When the reaction TiCpNCl3* → TiCpNCl2* + Cl* on N/Ti-terminated TiN(100) is calculated with harmonic transition-state theory on r2SCAN+rVV10//rev-vdW-DF2 (remark: the same calculation in rev-vdW-DF2 missed its lab check on barriers), the log10(k<sub>1</sub>/s⁻¹), forward step, T = 200 °C is 8.1, the log10(k<sub>1</sub>/s⁻¹), forward step, T = 300 °C is 9.0, the log10(k<sub>1</sub>/s⁻¹), forward step, T = 400 °C is 9.6 and the 300 °C reverse rate constant per site at unit coverages, log10(k/s⁻¹) is 7.5.
When gaseous CI4 is calculated with PBE0-D3(BJ), the molecular dipole moment is 0.00 D, the HOMO energy level is -7.32 eV, the theoretical ΔE<sub>HOMO</sub>-LUMO is 3.92 eV, the zero-point vibrational energy (ZPVE) is 15.1 kJ mol⁻¹, the standard molar entropy at 298 K is 385 J/(mol K) and the strongest infrared absorption peak, harmonic wavenumber is 598 cm-1.
We ran HSE06 on r2SCAN geometries on an O atom (bonded to 2 In and 1 Ga; 2.98 Å from the defect) at an O vacancy (charge 0; the missing O was bonded to 2 In and 1 Ga; nearest metals In at 1.5 Å, In at 2.0 Å, Ga at 2.9 Å, Ga at 3.2 Å and In at 3.2 Å) in InGaZnO<sub>4</sub> in a low-density amorphous state at 5.53 g/cm³ (remark: such values missed their lab check; a learned potential made the glass) and found that its ¹⁷O quadrupole coupling constant (C_Q) is 6.07 MHz.
When the gas-phase ligand exchange Nb(CH3)3Cl2 + AlH3 → NbH(CH3)3Cl + AlH2Cl is calculated with r2SCAN-D4//ωB97X-D3(BJ) (remark: not checked against measurements), the ΔH<sub>r</sub>(T = 298 K) is 6.2 kJ mol⁻¹.
We ran DFT-r2SCAN on the point defect Co<sub>C</sub> in titanium silicon carbide [No. 194] and found that its Bader charge on Co is -1.16 e, its local magnetic moment on Co is 0.0 μ_B, its relaxation volume is 10.9 Å3, its nearest Co–Ti separation is 2.12 Å and its nearest Co–Si separation is 2.55 Å.
We ran ωB97M-V//ωB97X-D3(BJ) on the gas-phase dissociation BMe3(PH3) → BMe3 + PH3 (remark: not checked against measurements) and found that its D_0 is -0.02 eV.
When the reaction of [Cu(C<sub>2</sub>H<sub>3</sub>N<sub>3</sub>)(H<sub>2</sub>O)<sub>5</sub>]²⁺ with C<sub>2</sub>H<sub>3</sub>N<sub>3</sub> in water to give [Cu(C<sub>2</sub>H<sub>3</sub>N<sub>3</sub>)<sub>2</sub>(H<sub>2</sub>O)<sub>3</sub>]²⁺ and 2 H<sub>2</sub>O (ligand, in any protonation state: 1,2,4-triazole) is calculated with LC-ωPBE-D3(BJ)/SMD//B3LYP-D4 with no outer waters (remark: the same calculation in ωB97M-V/SMD missed its lab check; the method's mean absolute error on like measurements is 8.8 log units), the base-10 logarithm of the binding constant K at 25 °C is 4.7.
We ran scalar-relativistic ωB97M-V on a pair of neutral Be and N atoms in vacuum (lowest electronic state found, relative to the separate atoms) (remark: not checked against measurements) and found that its V(r = 0.05 Å) is 5947.0 eV, its V(r = 0.07 Å) is 3829.7 eV, its V(r = 0.1 Å) is 2328.8 eV, its V(r = 0.125 Å) is 1667.0 eV, its V(r = 0.15 Å) is 1243.3 eV and its V(r = 0.2 Å) is 742.4 eV.
We ran optB88-vdW//r2SCAN+rVV10 on the reaction HBpin → C6H12BO2* + H* (by C-H scission; HBpin = pinacolborane) on clean copper (111) surface (0.88 nm² cell) (remark: r2SCAN+rVV10 missed its lab check on barriers) and found that its activation barrier relative to the adsorbed state is 1.53 eV and its apparent barrier (transition state vs. separated reactants) is 0.93 eV.
When the loss of Cl⁻ from RuOCl<sub>4</sub> on gas-phase electron attachment to leave neutral RuOCl<sub>3</sub> is calculated with B2GP-PLYP-D3(BJ)//ωB97X-D3(BJ) (remark: not checked against measurements), the 0 K thermochemical threshold energy is -1.63 eV.
When Ta<sub>5</sub>As<sub>4</sub> [No. 87] is calculated with DFT-r2SCAN, the cell parameter a is 9.833 Å and the c lattice constant is 3.447 Å. In the lab, it shows a = 9.797, c = 3.43 Å (diffraction).
When gaseous SiH3OCH3 is calculated with PBE0-D3(BJ), the μ is 1.08 D, the HOMO energy level is -8.21 eV, the theoretical E<sub>LUMO</sub> − E<sub>HOMO</sub> is 8.01 eV, the zero-point vibrational energy (ZPVE) is 175.9 kJ mol⁻¹ and the standard molar entropy at 298 K is 297 J/(mol K).